DFT results

[r2SCAN] beta-tungsten: lattice constant a = 5.053 Å, mass per unit volume = 18.92 g cm⁻³, mean NN distance = 2.601 Å, average distance between W and its 12 nearest neighbours = 2.889 Å [expt.: a = 5.048 Å (β), density 19.1 g/cm³ (β (A15, Cr3Si type), pycnometric)]
[r2SCAN] W4Nb3Mo (Cm), +1.5% biaxial strain in the (001) plane: lattice constant a = 5.634 Å, unit-cell edge length b = 9.195 Å, c-axis length = 5.504 Å, mass per unit volume = 13.74 g cm⁻³, mean NN distance = 2.733 Å, min. W–1NN distance = 2.729 Å
[r2SCAN] Ni₂Ga₂Al (P-3m1): lattice constant a = 4.015 Å, c-axis length = 4.837 Å, mass per unit volume = 6.981 g cm⁻³, mean NN distance = 2.414 Å
[PBEsol] rock-salt PbSe (Fm-3m): lattice constant a = 6.103 Å, mass per unit volume = 8.362 g cm⁻³, mean NN distance = 3.051 Å, min. Se–1NN distance = 3.051 Å, maximum first-shell Se–neighbour separation r_max = 3.051 Å [expt.: a = 6.12 Å (cF8), density 8.1 g/cm³ (300 K)]
[PBEsol] NiAs-type cobalt monoantimonide: lattice constant a = 3.822 Å, c-axis length = 5.123 Å, mass per unit volume = 9.259 g cm⁻³, mean NN distance = 2.551 Å [expt.: a = 3.9, c = 5.172 Å (diffraction), density 8.8 g/cm³]
[r2SCAN] Ga3Al2P3Sb2 (Imm2): lattice constant a = 4.055 Å, unit-cell edge length b = 20.34 Å, c-axis length = 5.695 Å, mass per unit volume = 4.239 g cm⁻³, mean NN distance = 2.418 Å, min. Sb–1NN distance = 2.585 Å
[r2SCAN+D3(BJ)] WSTe (P-3m1), +2.4% biaxial strain in the (0001) plane: lattice constant a = 3.425 Å, c-axis length = 13.19 Å, mass per unit volume = 8.518 g cm⁻³, mean NN distance = 2.539 Å, min. Te–1NN distance = 2.717 Å, maximum first-shell Te–neighbour separation r_max = 2.717 Å
[PBEsol] Pt₃Ni₂Au (P4/mmm), at 10 GPa: lattice constant a = 2.704 Å, c-axis length = 10.97 Å, mass per unit volume = 18.62 g cm⁻³, mean NN distance = 2.577 Å, min. Pt–1NN distance = 2.548 Å, maximum first-shell Pt–neighbour separation r_max = 2.834 Å
[HSE06] ilmenite-type magnesium metagermanate: lattice constant a = 4.936 Å, c-axis length = 13.75 Å, mass per unit volume = 4.977 g cm⁻³, mean NN distance = 1.892 Å, min. Mg–1NN distance = 2.019 Å, maximum first-shell Mg–neighbour separation r_max = 2.182 Å [expt.: a = 4.933, c = 13.734 Å (ilmenite type, high-pressure phase), density 4.97 g/cm³ (ilmenite)]
[HSE06] Li₂GeMoN₄ (I-4), +2% biaxial strain in the (001) plane: lattice constant a = 4.781 Å, c-axis length = 8.428 Å, mass per unit volume = 4.112 g cm⁻³, mean NN distance = 1.923 Å, min. Ge–1NN distance = 1.850 Å, maximum first-shell Ge–neighbour separation r_max = 1.850 Å
[r2SCAN] TiRh₂ (Cmmm), -0.5% biaxial strain in the (001) plane: lattice constant a = 3.824 Å, unit-cell edge length b = 11.86 Å, c-axis length = 3.746 Å, mass per unit volume = 9.917 g cm⁻³, mean NN distance = 2.637 Å, min. Rh–1NN distance = 2.607 Å
[r2SCAN] 2H-silicon carbide (P6₃mc), -0.5% uniaxial strain along [11-20]: lattice constant a = 3.073 Å, c-axis length = 5.049 Å, mass per unit volume = 3.235 g cm⁻³, mean NN distance = 1.878 Å, min. Si–1NN distance = 1.878 Å, maximum first-shell Si–neighbour separation r_max = 1.896 Å [expt.: unstrained SiC (2H wurtzite, P63mc): density 3.2 g/cm³ (single crystal, X-ray density, X-ray diffraction); unstrained SiC (α, hexagonal, P63mc): a = 3.082, c = 5.039 Å]
[r2SCAN+D3(BJ)] ordered Hf₃Te₀.₅Se₁.₅ (Amm2), +0.5% biaxial strain in the (001) plane: lattice constant a = 5.071 Å, unit-cell edge length b = 5.070 Å, c-axis length = 17.29 Å, mass per unit volume = 10.72 g cm⁻³, mean NN distance = 2.765 Å, min. Te–1NN distance = 2.885 Å
[r2SCAN] Ga5N2P3 (R3m): lattice constant a = 3.600 Å, c-axis length = 44.18 Å, mass per unit volume = 4.718 g cm⁻³, mean NN distance = 2.128 Å
[r2SCAN] HfCuSn (P6₃mc): lattice constant a = 4.446 Å, c-axis length = 6.433 Å, mass per unit volume = 10.88 g cm⁻³, mean NN distance = 2.681 Å, min. Sn–1NN distance = 2.608 Å, maximum first-shell Sn–neighbour separation r_max = 3.048 Å [expt.: a = 4.437, c = 6.387 Å (polycrystal, powder X-ray diffraction)]
[r2SCAN] NaScAs₂O₇ (C2): lattice constant a = 6.960 Å, unit-cell edge length b = 8.740 Å, c-axis length = 4.827 Å, mass per unit volume = 3.813 g cm⁻³, mean NN distance = 1.766 Å, lattice angle β of the conventional cell = 102.0 deg [expt.: a = 6.959, b = 8.712, c = 4.817 Å (single crystal, 293 K, single-crystal X-ray diffraction, on the paper's own axes)]
[PBEsol] BaSiO3 (P212121): lattice constant a = 4.552 Å, unit-cell edge length b = 5.572 Å, c-axis length = 12.45 Å, mass per unit volume = 4.489 g cm⁻³, mean NN distance = 1.821 Å, average distance between Si and its 4 nearest neighbours = 1.643 Å [expt.: a = 4.58, b = 5.611, c = 12.431 Å (XRD, on the paper's own axes), density 4.44 g/cm³]
[r2SCAN] barium hydride chloride (BaHCl) (P4/nmm): lattice constant a = 4.401 Å, c-axis length = 7.234 Å, mass per unit volume = 4.120 g cm⁻³, mean NN distance = 2.852 Å, average distance between Cl and its 14 nearest neighbours = 3.496 Å [expt.: a = 4.408, c = 7.202 Å (PbFCl type), density 4.08 g/cm³ (PbClF type, 298 K)]
[r2SCAN] In₃Al₂P₂Sb₃ (R3m), +3% uniaxial strain along [1-100]: lattice constant a = 4.407 Å, c-axis length = 53.33 Å, mass per unit volume = 4.680 g cm⁻³, mean NN distance = 2.611 Å, min. In–1NN distance = 2.562 Å, maximum first-shell In–neighbour separation r_max = 2.807 Å
[r2SCAN] B2 YAl: lattice constant a = 3.603 Å, mass per unit volume = 4.115 g cm⁻³, mean NN distance = 3.120 Å, average distance between Y and its 8 nearest neighbours = 3.120 Å [expt.: a = 3.754 Å (CsCl type, 298 K); YAl (Cmcm): density 3.921 g/cm³ (X-ray density)]
[rVV10] Si₃Te₄ (R-3m): lattice constant a = 3.990 Å, c-axis length = 41.21 Å, mass per unit volume = 5.215 g cm⁻³, mean NN distance = 2.798 Å
[r2SCAN] MgCdHg₂Te₄ (P-42m): lattice constant a = 6.553 Å, c-axis length = 6.519 Å, mass per unit volume = 6.219 g cm⁻³, mean NN distance = 2.817 Å
[HSE06+D3] chlorotrifluoromethane (CClF₃) (Cmc2₁), at 2 GPa: lattice constant a = 6.813 Å, unit-cell edge length b = 9.217 Å, c-axis length = 4.519 Å, mass per unit volume = 2.445 g cm⁻³, mean NN distance = 1.411 Å, min. F–1NN distance = 1.332 Å
[r2SCAN] yttrium oxyorthogermanate (Y₂GeO₅) (Cmc2₁), +1% biaxial strain in the (001) plane: lattice constant a = 15.01 Å, unit-cell edge length b = 5.526 Å, c-axis length = 5.241 Å, mass per unit volume = 5.050 g cm⁻³, mean NN distance = 1.966 Å, min. Y–1NN distance = 2.185 Å [expt.: unstrained Y2GeO5 (phase not stated): density 4.83 g/cm³]
[r2SCAN] ordered BaSe₀.₂₅Te₀.₇₅ (Pmmm), at 6 GPa: lattice constant a = 4.692 Å, unit-cell edge length b = 6.660 Å, c-axis length = 9.421 Å, mass per unit volume = 5.703 g cm⁻³, mean NN distance = 3.291 Å, min. Ba–1NN distance = 3.239 Å
[r2SCAN] Ta3Ir5 (Amm2), at 6 GPa: lattice constant a = 4.509 Å, unit-cell edge length b = 5.574 Å, c-axis length = 9.608 Å, mass per unit volume = 20.68 g cm⁻³, mean NN distance = 2.704 Å, min. Ir–1NN distance = 2.693 Å
[r2SCAN] GaAl₃AsSb₃ (P3m1): lattice constant a = 4.272 Å, c-axis length = 14.08 Å, mass per unit volume = 4.410 g cm⁻³, mean NN distance = 2.592 Å, min. Al–1NN distance = 2.476 Å, maximum first-shell Al–neighbour separation r_max = 2.676 Å
[r2SCAN] hexagonal gallium(III) sulfide, -1% biaxial strain in the (0001) plane: lattice constant a = 6.412 Å, c-axis length = 18.20 Å, mass per unit volume = 3.622 g cm⁻³, ε⊥ (normal to the (0001) plane) = 0.334 % [expt.: unstrained Ga2S3 (P61): a = 6.385, c = 18.04 Å (diffraction structure determination); unstrained Ga2S3 (hexagonal): density 3.7 g/cm³]
[PBEsol] Mg2LaHg2 (Fmmm): lattice constant a = 6.225 Å, unit-cell edge length b = 6.241 Å, c-axis length = 12.71 Å, mass per unit volume = 7.919 g cm⁻³, mean NN distance = 2.942 Å, average distance between Hg and its 5 nearest neighbours = 2.824 Å
[r2SCAN] MnGaSi (I4/mmm), +2% biaxial strain in the (001) plane: lattice constant a = 3.000 Å, c-axis length = 18.11 Å, mass per unit volume = 6.226 g cm⁻³, mean NN distance = 2.422 Å, min. Si–1NN distance = 2.372 Å, maximum first-shell Si–neighbour separation r_max = 3.000 Å
[r2SCAN] Zr₃Zn (Pm-3m): lattice constant a = 4.343 Å, mass per unit volume = 6.875 g cm⁻³, mean NN distance = 3.071 Å
[HSE06] Sr2Sc3InO8 (Cm), +2.25% biaxial strain in the (100) plane: lattice constant a = 10.31 Å, unit-cell edge length b = 3.271 Å, c-axis length = 10.87 Å, mass per unit volume = 5.010 g cm⁻³, mean NN distance = 2.171 Å, min. O–1NN distance = 2.056 Å